## Co2B (I4/mcm)
DFT-PBEsol results
mean atomic volume: 8 Å^3/atom
expt.: volume 8.85 Å³/atom (diffraction)